DFT results

rutile RuO2 was studied in r2SCAN+rVV10, where its density of states within about 0.2 eV of the Fermi level equals 0.514 states/eV per atom.
TaW2Mo2 (1 1 0) (I4/mmm, no. 139) (6.8 Å thick film) was studied in GGA-PBE, where its density of states within about 0.2 eV of the Fermi level equals 1.000 states/eV per atom.
A (010) film of PtSi (about 7 Å thick, with Co for the outermost Pt) was studied in LDA, where its density of states within about 0.2 eV of the Fermi level equals 0.633 states/eV per atom and its largest spin moment on one atom equals 0.004 μB.
Within r2SCAN+rVV10, RuB2 (1 0 0) (Pmmn, no. 59) (5.7 Å thick film) is found to have a density of states within about 0.2 eV of the Fermi level of 0.336 states/eV per atom.
Within GGA-PBE, a 2D form of TiSnS2Se2 (C2/m, no. 12) (2 layers thick) is found to have a density of states within about 0.2 eV of the Fermi level of 0.235 states/eV per atom.
CaBi2 (0 0 1) (Cmcm, no. 63) (11.3 Å thick film) was studied in r2SCAN+rVV10, where its density of states within about 0.2 eV of the Fermi level equals 0.633 states/eV per atom.
Within GGA-PBE, BaNiS2 (P4/nmm, no. 129) (remark: doubtful) is found to have a density of states within about 0.2 eV of the Fermi level of 0.556 states/eV per atom.
A-type Eu2O3 (0001) (P-3m1, no. 164) (6.0 Å thick film) was studied in GGA-PBE, where its density of states within about 0.2 eV of the Fermi level equals 1.524 states/eV per atom, its spin polarisation near the Fermi level equals 100 % and its largest spin moment on one atom equals 6.090 μB.
Within LDA, the (010) surface of FeB-type TiSi (Pnma) (3.6 Å film) is found to have a density of states within about 0.2 eV of the Fermi level of 0.921 states/eV per atom.
Within PBE+D3, SnGe (F-43m) (remark: doubtful) is found to have a density of states within about 0.2 eV of the Fermi level of 0.038 states/eV per atom.
dhcp Co (P63/mmc) was studied in LDA, where its density of states within about 0.2 eV of the Fermi level equals 0.984 states/eV per atom, its mean Fermi velocity equals 3.046 10⁵ m/s, its spin polarisation near the Fermi level equals -64.47 % and its largest spin moment on one atom equals 1.593 μB. In experiments on Co (phase not stated), the ordered moment is 1.71 μB (for Co, net of 3d and 4s parts, neutron diffraction).
CoVP2 (11-20) (P6_3/mmc, no. 194) (8.2 Å thick film) was studied in GGA-PBE, where its density of states within about 0.2 eV of the Fermi level equals 0.743 states/eV per atom.
A 2D form of MgCuClBr3 (Cm, no. 8) (2 layers thick) was studied in LDA, where its density of states within about 0.2 eV of the Fermi level equals 0.784 states/eV per atom and its largest spin moment on one atom equals 0.001 μB.
Within PBE+D3(BJ), a 2D form of ZrSnTe4 (P2/m, no. 10) (2 layers thick) (remark: doubtful) is found to have a density of states within about 0.2 eV of the Fermi level of 0.350 states/eV per atom.
Within RPBE, a (10-10) thin film of MnPdGe (thickness t ≈ 10 Å) is found to have a density of states within about 0.2 eV of the Fermi level of 0.416 states/eV per atom, a spin polarisation near the Fermi level of -34.69 % and a largest spin moment on one atom of 3.564 μB.
Ni3Te2 (0 1 0) (P2_1/m, no. 11) (7.6 Å thick film) was studied in GGA-PBE, where its density of states within about 0.2 eV of the Fermi level equals 1.058 states/eV per atom.
Within LDA, Ni2TlS2 (1 0 1) (I4/mmm, no. 139) (3.6 Å thick film) is found to have a density of states within about 0.2 eV of the Fermi level of 0.663 states/eV per atom.
The (111) surface of L12 MnNi3 (Pm-3m) (8.1 Å film) was studied in GGA-PBE, where its density of states within about 0.2 eV of the Fermi level equals 1.148 states/eV per atom, its spin polarisation near the Fermi level equals -15.17 % and its largest spin moment on one atom equals 3.550 μB.
Within GGA-PBE, Zr2CS MAX phase (11-20) (P6_3/mmc, no. 194) (5.1 Å thick film) is found to have a density of states within about 0.2 eV of the Fermi level of 0.461 states/eV per atom.
CoPd (Pmmm) was studied in optB88-vdW, where its density of states within about 0.2 eV of the Fermi level equals 0.942 states/eV per atom, its spin polarisation near the Fermi level equals -65.52 % and its largest spin moment on one atom equals 1.815 μB. Measurements on Co0.5Pd0.5 (alloy, Fm-3m) find an ordered moment of 1.97 μB (for Co, magnetic diffuse neutron scattering).
The (010) surface of TiIrO4 (Cmmm) (12.9 Å film) was studied in GGA-PBEsol, where its density of states within about 0.2 eV of the Fermi level equals 0.484 states/eV per atom.
A (100) film of CdAl2 (about 7 Å thick ({110} on the underlying cubic axes), with Zn for the outermost Cd) was studied in GGA-PBE, where its density of states within about 0.2 eV of the Fermi level equals 0.410 states/eV per atom.
FeB-type LaSi was studied in r²SCAN, where its density of states within about 0.2 eV of the Fermi level equals 0.795 states/eV per atom.
Within GGA-PBE, hcp Rh (10-11) (8.3 Å thick film) is found to have a density of states within about 0.2 eV of the Fermi level of 1.836 states/eV per atom.